crystal, space group, case, experiment, method, remark, result
Ta3Mn8Hg, P3m1, -, -, MACE-MPA-0 (machine-learned potential), -, cell volume per atom 13.3 Å³ per atom
Cu3AgAl3, P1, P1 order with 50% unlike pairs, -, r²SCAN+SOC, -, density of states within about 0.4 eV of the Fermi energy 0.265 states/eV per atom
ordered InTe0.5S0.5, Ima2, -, -, rev-vdW-DF2, -, E_form -0.42 eV/atom
AlSe2, P-1, -, -, HSE12s, -, calculated band gap 1.84 eV
Ti2ZnGa3, Cmmm, -, -, HSE06, -, bulk modulus K 118 GPa
CrPt2Cd, P4/mmm, +2.4% uniaxial strain along [110], -, r2SCAN, -, density of states within about 0.4 eV of the Fermi energy 0.681 states/eV per atom; max. atomic spin moment m_s 3.043 μB; E_strain 4.451 meV atom⁻¹; axial stress under uniaxial loading (tensile positive) 3.411 GPa
C5Cl3MnO5Sn, P21/c, -, volume = 20.69 Å³/atom (diffraction), r²SCAN+rVV10, -, cell volume per atom 18.8 Å³ per atom
YBiS, P4/nmm, -, -, PET-OMAD-S (machine-learned potential), -, bulk modulus K 70 GPa
SnReS4, P3m1, -, -, mTASK, -, calculated band gap 0.00 eV
TiNb3S4Se4, P3m1, at 4.5 GPa, -, rVV10, -, cell volume per atom 19.8 Å³ per atom
W3Pb, Pm-3n, -, -, LDA, -, cell volume per atom 16.6 Å³ per atom
B2NSb, -, sheet, -, PBEsol, -, electron affinity χ 4.44 eV
In3AlP2Sb2, Amm2, -, -, r2SCAN, -, maximum distance from P to its first-shell neighbors 2.609 Å
HfTiZr4Si4, P4/m, +1% biaxial strain in the (001) plane, -, HSE03, -, calculated band gap 0.00 eV
Mg3Sc2Co2, C2/m, -, -, MACE-MPA-0 (machine-learned potential), -, cell volume per atom 18.8 Å³ per atom
TiMoIr2Co4, Amm2, -, -, AM05, doubtful: it includes the strain energy of another functional's geometry, E_form -0.31 eV/atom